DFT results

1. GaInSc2N4 (space group Cmmm): PBE a-axis length 6.373 Å, b 9.174 Å, unit-cell edge length c 3.165 Å, ρ 5.931 g/cm^3, average nearest-neighbour interatomic distance 2.210 Å, mean bond length at the Ga site for 6-fold coordination 2.196 Å
2. IrBa2O4 (space group I4/mmm): LDA a-axis length 3.946 Å, unit-cell edge length c 13.06 Å, ρ 8.669 g/cm^3, average nearest-neighbour interatomic distance 2.168 Å, min. internuclear distance 1.973 Å [expt.: a = 4.03, c = 13.333 Å (K2NiF4-type layered perovskite, tetragonal)]